Experimentally, K2O (Fm-3m) has a volume of 22.22 Å³/atom (diffraction). When antifluorite dipotassium oxide is calculated with r2SCAN+U, the volume is 21 Å³/atom.